First-principles data

| formula | case | theory | computed minimum direct band gap [eV] | expt. |
|---|---|---|---|---|
| MgAl2Se4 | nanosheet | PBEsol | 1.278 | - |
| wurtzite gallium(III) nitride | under biaxial strain of +1.2% in the (0001) plane | PBE | 1.581 | unstrained GaN (wurtzite, P63mc): band gap = 3.4 eV (optical) |